First-principles data

Q: What does rVV10 give for SnF2Br2 (space group Cmmm) (ε_biax = -1.2% in the (010) plane)?
A: The min. optical phonon freq. at Γ (imag. as negative) is 47.12 cm^-1.

Task: estimate the PBE result for Cd4S2SeTe (space group P3m1).
Answer: min. optical phonon freq. at Γ (imag. as negative) 23.65 cm^-1

Task: estimate the SevenNet-l3i5 (machine-learned potential) result for NbBiPb2O6 (space group P4/mmm).
Answer: min. optical phonon freq. at Γ (imag. as negative) -256.9 cm^-1

Q: What does PET-OMat-S (machine-learned potential) give for TiZrSr2O6 (space group P4/mmm) (at 10 GPa)?
A: The min. optical phonon freq. at Γ (imag. as negative) is -211.3 cm^-1.

Task: estimate the PET-MAD-S 1.6+D3(BJ) (machine-learned potential) result for Cs2SnI6 (space group Fm-3m) (-2% biaxial strain in the (001) plane).
Answer: min. optical phonon freq. at Γ (imag. as negative) 10.58 cm^-1

Q: What does PBEsol give for scheelite ThGeO4 ((001) biaxial strain, ε∥ = +1.5%, ε⊥ = 0)?
A: The min. optical phonon freq. at Γ (imag. as negative) is 108.7 cm^-1, the ε∞ (isotropic average) is 4.523, the direction-averaged n(0) is 2.127 and the birefringence Δn (ne − no) is -0.010.
Measurements on unstrained ThGeO4 (I41/amd) find a refractive index of 1.954 (at 589 nm, along c, polarizing microscope).

Task: estimate the PBEsol result for fcc ScH2 (ε_biax = +3% in the (001) plane).
Answer: min. optical phonon freq. at Γ (imag. as negative) 968.9 cm^-1

Task: estimate the PET-OMAD-S (machine-learned potential) result for rutile GeO2 (space group P42/mnm) (-3.6% [001] uniaxial strain, lateral dimensions fixed).
Answer: min. optical phonon freq. at Γ (imag. as negative) 99.07 cm^-1